First-principles data

Compound; Symmetry; System; measured; Theory; Remark; IP [eV]
monoclinic In3GaP2As2; No. 8; (010) surface plane, 4.2 Å thick; -; DFT-PBE; -; 5.35
Sb2SeTe2; -; neutral Te antisite on the Se site in a sheet, 35-atom supercell; -; DFT-PBEsol; doubtful; 5.35
rhombohedral BiSbSeTe2; No. 160; ultrathin sheet, 2L; -; HSE06@PBE; doubtful; 5.09
InGaN2; -; (010) thin film, thickness ≈ 12 Å, indices referred to the ordered cell; -; rSCAN; -; 5.36
alpha-CuInSe2; -; (110) surface plane, 6.1 Å thick; CuInSe2 (I-42d): ionisation energy 5.65 eV (single crystal, (011) face, photoelectron spectroscopy); DFT (LDA); -; 5.46
Ga2SeS; -; ultrathin sheet; -; DFT-PBEsol; -; 6.02
rhombohedral Ga4AlP2As3; No. 160; (11-20) surface plane, 3.9 Å thick; -; DFT-PBEsol; -; 5.44
tetragonal HfZrO4; No. 88; (110) surface plane, 3.6 Å thick; -; DFT-PBEsol; -; 6.14
zinc-blende GaN; No. 216; (110) surface plane, 9.5 Å thick; "GaN (P63mc): ionisation energy 7.5 eV (p-type; sum of electron affinity and band gap)"; PBEsol+D3; -; 5.87
α-LiGaO2; R-3m; (11-20) surface, 8.7 Å film; -; optB88-vdW; -; 6.14
tetragonal LaSi2NbO8; No. 119; (100) surface plane, 6.9 Å thick; -; DFT-PBEsol; -; 7.21
W2Se3S; Cm; sheet, 1 layer; -; PBE+D3(BJ); doubtful; 5.34
Cd3SSe2; I-4m2; (100) surface, 8.6 Å film; -; DFT-PBE; -; 5.79
ScAlAs2; R-3m; (11-20) surface, 7.6 Å film; -; optB86b-vdW; -; 4.46
monoclinic MgCdZn2Te4; No. 8; (010) surface plane, 11.0 Å thick; -; DFT-PBEsol; -; 5.34
orthorhombic CsPbBr3; -; (010) surface plane, 6.8 Å thick; CsPbBr3 (Pnma): ionisation energy 5.8 eV (film); DFT-HSE06; -; 6.53
rhombohedral In2TeSe; No. 160; ultrathin sheet, 1 monolayer; -; HSE06@PBE; doubtful; 5.71
cotunnite-type CaH2; No. 62; (010) surface plane, 3.5 Å thick; -; HSE06@PBE; -; 6.18
ε-InSe; No. 187; ultrathin sheet, 2L; -; optB88-vdW; -; 5.94
CdTeMoO6; P-421m; sheet, 2 layers; -; rev-vdW-DF2; -; 8.21
cristobalite-like GeSe2; No. 122; (110) surface plane, 8.1 Å thick; -; DFT-PBE; -; 5.84
monoclinic YAl4N5; No. 12; (100) surface plane, 8.7 Å thick; -; DFT-PBEsol; -; 4.83
α-MgH2; -; (100) surface plane, 13.5 Å thick; -; PBE+D3(BJ); -; 6.01
wurtzite GaSb; No. 186; (10-10) surface plane, 3.7 Å thick; GaSb (F-43m): ionisation energy 4.76 eV; DFT-r2SCAN; -; 5.15